formula, symmetry, system, theory, average volume per atom [Å³/atom], experiment
CdCN2, R-3m, -0.5% biaxial strain in the (0001) plane, r2SCAN, 13.1, unstrained CdCN2 (R-3m): volume 13.10 Å³/atom (diffraction)
Sc2RuZn2, "I4/mmm, tetragonal", -, rev-vdW-DF2, 16.9, -